DFT results

DFT (PBE) run on Lu1 O8 Sc1 Ta2 (Imm2) finished: density ρ = 7.823 g/cc, mean nearest-neighbour distance = 2.004 angstrom, unit-cell parameter a = 6.828 angstrom, cell parameter along the b axis = 6.870 angstrom, c = 6.424 angstrom, average Lu-site bond length (6 nearest neighbors) = 2.186 angstrom
revPBE run on cubic lithium bismuthide (Fm-3m), -2.25% uniaxial strain along [111] finished: theoretical E_g^dir = 0.782 eV
SevenNet-l3i5 (machine-learned potential) run on Ca1 Ge1 Mg1 (F-43m) finished: G_H = 26.94 GPa, modulus of elasticity (Hill average) = 68.07 GPa, stiffness matrix element C11 = 88.34 GPa, stiffness matrix element C12 = 27.74 GPa, stiffness matrix element C44 = 24.90 GPa, Poisson's ratio from the Hill-averaged bulk and shear moduli = 0.263
Stillinger-Weber (force field) run on CdZnSeTe (R3m) finished: V/N = 27.8 Å³ per atom
SevenNet-0 (machine-learned potential) run on Al4 Cd1 Mg1 O8 (F-43m) finished: V/N = 10.3 Å³ per atom
MACE-MPA-0 (machine-learned potential) run on cobalt chromite (Fd-3m) finished: V/N = 10.7 Å³ per atom; vs measured: volume 10.34 Å³/atom (diffraction)
PET-OMAD-S (machine-learned potential) run on Ag3 Al2 Cu3 (Pm) finished: G_H = 23.09 GPa, modulus of elasticity (Hill average) = 65.17 GPa
DFT (r2SCAN) run on Al2PAs (P-4m2) finished: unit-cell parameter a = 3.944 angstrom, c = 5.576 angstrom, density ρ = 3.061 g/cc, mean nearest-neighbour distance = 2.402 angstrom